Simulation summary

compound, space group, case, functional, calculated energy band gap [eV], measured
Cs2Ge2O3, R-3m, on the lattice of Cs2Sn2O3, GAM, 0.35, -
orthorhombic Zn4AlGa3O10 (zinc aluminum gallium oxide), "Fmm2, No. 42", -, DFT-PBEsol, 0.81, -
InMg5, P4/mmm, -, DFT (r2SCAN), 0.00, -
half-Heusler NbIrSn, -, "biaxial ε∥ = -0.8%, (001) plane", DD-r²SCANH, 1.06, -
orthorhombic BaCaIn2N2 (barium calcium indium nitride), "Imma, No. 74", -, WC, 0.00, -
Li2YO6I, R-3, at 12 GPa, HSE12+SOC, 5.95, -
hexagonal BN, "P-6m2, No. 187", [1-100] axis strained uniaxially by -1.5%, r²SCANh, 5.64, unstrained BN (P-6m2): optical gap 6.04 eV (deep-UV cryogenic micro-photoluminescence of the exciton)
tetragonal GeSi2, "I41/amd, No. 141", "+2.4% equibiaxial strain in (001), other strain components zero", HSEsol, 0.80, -